Computed values

Crystal & Space group & Case & Functional & Remark & Result & measured \\
\hline
CuZnSn4O10 & Amm2, no. 38 & - & PBEsol & doubtful: the gap is so narrow that the bands may be inverted & mean electron effective mass 0.23 m_e & - \\
SrHgPBr & Pmm2, no. 25 & - & PBE & - & longest distance from Sr to its first shell of neighbours 3.240 Å & - \\
CuIn2SbS2 & I-4m2, no. 119 & - & PET-MAD-S 1.6 (machine-learned potential) & - & volume 25 Å³/atom & - \\
HfTaN & Pm, no. 6 & Pm atomic arrangement with 50% mixed pairs & PBEsol & - & volume 14 Å³/atom & - \\
ordered W0.6Mo0.4 & Fmmm, no. 69 & (001) in-plane biaxial strain of -3% & PET-MAD-S 1.6 (machine-learned potential) & - & volume 15 Å³/atom & - \\
HfTa3Si4 & Pm, no. 6 & - & LDA & - & volume 15 Å³/atom & - \\
TaNbP2 & Pmm2 & +1.8% shear strain between [001] and [010] & rev-vdW-DF2 & doubtful & mean Fermi velocity 3.155 10⁵ m/s & - \\
Pb2TiHfO6 & Pmm2, no. 25 & (001) in-plane biaxial strain of -1% & LDA & - & longest distance from Ti to its first shell of neighbours 1.999 Å; strain normal to the (001) plane 1.315 % & - \\
L12 Fe3Pd & Pm-3m, no. 221 & non-spin-polarized & PBE & - & density of states within about 0.4 eV of the Fermi level 1.998 states/eV per atom; energy relative to the ferromagnetic start 364.0 meV per Fe atom & - \\
SnSSe & P3m1, no. 156 & - & LDA (VWN) & doubtful: the gap is so narrow that the bands may be inverted & mean electron effective mass 0.28 m_e & - \\
TiPBr & - & 2D slab & optB88-vdW & - & work function 5.5 eV & - \\
cubic AlBiO3 & - & - & HSE06 & - & calculated band gap 2.7 eV & - \\
NbMoS2Se2 & R3m, no. 160 & - & PBE+D3(BJ) & - & formation energy -0.9 eV/atom & - \\
magnesium sulfide (MgS) & F-43m, no. 216 & - & HSE06@PBE & - & calculated band gap 4.4 eV & - \\
TiNiGe2 & Pmn21, no. 31 & (001) in-plane biaxial strain of -1.5% & LDA & - & volume 14 Å³/atom & - \\
Cu2Ti3TeP6O24 & R3, no. 146 & (0001) in-plane biaxial strain of -3% & r2SCAN & - & energy relative to the unstrained cell 10.35 meV/atom; mean in-plane stress, positive in tension -3.775 GPa & - \\
karrooite (magnesium dititanate) & - & (100) in-plane biaxial strain of -1% & PET-OMAD-S (machine-learned potential) & - & energy relative to the unstrained cell 1.910 meV/atom; mean in-plane stress, positive in tension -2.760 GPa & - \\
tungsten triselenide (WSe3) & P-421m, no. 113 & - & r2SCAN & doubtful: it includes the strain energy of another functional's geometry & formation energy 0.2 eV/atom & - \\
MgCd2Zn3O6 & P3m1, no. 156 & (0001) in-plane biaxial strain of -1% & PBE+D3(BJ) & doubtful: the gap is so narrow that the bands may be inverted & hole mass (harmonic mean over directions) 0.455 m_e & - \\
Sc2AgCu & P4mm, no. 99 & - & AM05 & - & density of states within about 0.2 eV of the Fermi level 1.313 states/eV per atom; mean Fermi velocity 1.677 10⁵ m/s & - \\
TiRh & P-6m2, no. 187 & fixed TiCo cell & PBEsol & - & mean distance to the nearest neighbour 2.486 Å; mean distance from the Rh site to its 12 nearest neighbours 2.654 Å & - \\
P-gold(I) bromide & - & [100] axis strained by +2%, remaining dimensions unchanged & PBE+D3(BJ) & without LO-TO splitting & highest zone-center phonon frequency 239 cm-1 & - \\
GeBi2Sb2Te7 & P-3m1, no. 164 & [11-20] axis strained by +3%, remaining dimensions unchanged & rev-vdW-DF2 & - & energy relative to the unstrained cell 6.210 meV/atom; uniaxial stress, positive in tension 2.113 GPa & - \\
rock-salt rubidium chloride & Fm-3m, no. 225 & (001) in-plane biaxial strain of +3% & PBEsol & - & lowest optical phonon at the zone centre (negative if imaginary) 86.44 cm⁻¹; mean electronic relative permittivity 2.334 & unstrained RbCl (Fm-3m): electronic permittivity = 2.2 (square of refractive index) \\
Cr2FeCoO6 & R3, no. 146 & (11-20) in-plane biaxial strain of +0.5% & PBEsol & - & calculated band gap 0.0 eV & - \\
Si2GeO6 & C2, no. 5 & [010] axis strained by +1%, remaining dimensions unchanged & PBE & - & calculated band gap 4.7 eV & - \\
A15 V3Al & - & FM & PBEsol & doubtful: it includes the strain energy of another functional's geometry & formation energy -0.1 eV/atom & - \\
rock-salt yttrium arsenide & - & - & PBE & - & volume 25 Å³/atom & volume = 24.21 Å³/atom (diffraction) \\
WMo3S7Se & P3m1, no. 156 & -3% uniaxial deformation along [1-100] & PBE+D3(BJ) & - & lattice constant a 3.100 Å; lattice constant c 24.42 Å; density 6.217 g/cm³; mean distance to the nearest neighbour 2.389 Å; shortest distance from S to its first shell of neighbours 2.372 Å; longest distance from S to its first shell of neighbours 2.411 Å & - \\
YAlN2 & R-3m, no. 166 & - & PBE & - & mean electron effective mass 0.32 m_e & - \\
C15 ZrZn2 & Fd-3m & - & PBE & - & volume 17 Å³/atom & volume = 16.86 Å³/atom (diffraction) \\
ordered Ga0.4Al0.6As & C2, no. 5 & - & PBEsol & - & lowest optical phonon at the zone centre (negative if imaginary) 90.32 cm⁻¹; mean electronic relative permittivity 10.95; long-wavelength refractive index (mean over directions) 3.309 & - \\